r2SCAN+rVV10 predicts that monoclinic K2PaTe3 (No. 12) has an average volume per atom of 37.8 Å^3/atom.
r2SCAN+rVV10 predicts that monoclinic C18H24N6NiS4 (No. 5) has an average volume per atom of 10.0 Å^3/atom.
r2SCAN+rVV10 predicts that monoclinic C16H18 (No. 15) has an average volume per atom of 8.3 Å^3/atom. In the lab, it shows a volume of 8.36 Å³/atom (123 K, diffraction).
r2SCAN+rVV10 predicts that tetragonal Fr2CdBr2Cl2 (No. 139) has an average volume per atom of 36.0 Å^3/atom.
r2SCAN predicts that orthorhombic Ta4Nb3Au (No. 47) has an average volume per atom of 17.8 Å^3/atom.
r2SCAN predicts that trigonal Sr6Pd2Au (No. 162) has an average volume per atom of 39.5 Å^3/atom.
r2SCAN+rVV10 gives C15H12N4O4S (P-1) an average volume per atom of 10.0 Å^3/atom.
r2SCAN+rVV10 gives triclinic UTe4Br5 (No. 2) an average volume per atom of 35.2 Å^3/atom. As measured, it has a volume of 35.16 Å³/atom (diffraction).
r2SCAN+U predicts that Co2Ta2O7 (C2/m) has an average volume per atom of 13.4 Å^3/atom.
r2SCAN+rVV10 gives monoclinic Rb3NpPu2Se6 (No. 12) an average volume per atom of 31.8 Å^3/atom.
r2SCAN predicts that Fe2P-type Pt2Ge has an average volume per atom of 15.5 Å^3/atom.
r2SCAN predicts that tetragonal Sc4Rh3Ga (No. 123) has an average volume per atom of 17.1 Å^3/atom.
r2SCAN gives Tl3Al13S21 (Cm) an average volume per atom of 23.3 Å^3/atom. Experimentally, Tl3Al13S21 (Cm) has a volume of 22.85 Å³/atom (295 K, diffraction).
r2SCAN gives orthorhombic Nb4Al (No. 69) an average volume per atom of 17.6 Å^3/atom.
r2SCAN gives monoclinic LaNiGa (No. 12) an average volume per atom of 20.6 Å^3/atom. When LaNiGa (P21/c) is measured, the volume is 20.64 Å³/atom (diffraction).
r2SCAN gives tetragonal Sr2ZnIn (No. 123) an average volume per atom of 31.7 Å^3/atom.
r2SCAN gives Eu3SiO6 (Cmc21) an average volume per atom of 14.3 Å^3/atom.
r2SCAN predicts that tetragonal MgNbPd6 (No. 123) has an average volume per atom of 15.2 Å^3/atom.
r2SCAN gives trigonal AcRuTlH6 (No. 156) an average volume per atom of 11.7 Å^3/atom.
r2SCAN+rVV10 gives TlHgScBr6 (P312) an average volume per atom of 33.4 Å^3/atom.
r2SCAN predicts that Fe3ZnGe (R-3m) has an average volume per atom of 13.6 Å^3/atom.
r2SCAN gives tetragonal SrCrNiAs2 (No. 119) an average volume per atom of 19.6 Å^3/atom.
r2SCAN+rVV10 predicts that monoclinic RbTl3U2Se6 (No. 12) has an average volume per atom of 31.4 Å^3/atom.
r2SCAN gives orthorhombic Zr2CdIn (No. 65) an average volume per atom of 21.6 Å^3/atom.
r2SCAN+rVV10 gives K3Ba2PaSe6 (C2/m) an average volume per atom of 33.4 Å^3/atom.
r2SCAN+rVV10 predicts that rhombohedral RbAsPo2 (No. 166) has an average volume per atom of 36.0 Å^3/atom.
r2SCAN+rVV10 predicts that monoclinic C7H3BrFNO3 (No. 4) has an average volume per atom of 11.8 Å^3/atom. Measurements on C7H3BrFNO3 (P21) find a volume of 12.48 Å³/atom (173 K, diffraction).
r2SCAN gives triclinic Pr2(C2O4)(HPO3)2·4H2O (No. 2) an average volume per atom of 11.3 Å^3/atom. Measurements on it find a volume of 11.40 Å³/atom (296 K, diffraction).
r2SCAN+U gives CsFeF4 (Pmma) an average volume per atom of 16.7 Å^3/atom.
r2SCAN predicts that cubic YNiAuIn (No. 216) has an average volume per atom of 19.1 Å^3/atom.
r2SCAN+rVV10 gives C9H9N3O5 (P-1) an average volume per atom of 9.3 Å^3/atom.
r2SCAN+rVV10 predicts that rhombohedral Ca12As6N (No. 148) has an average volume per atom of 28.2 Å^3/atom.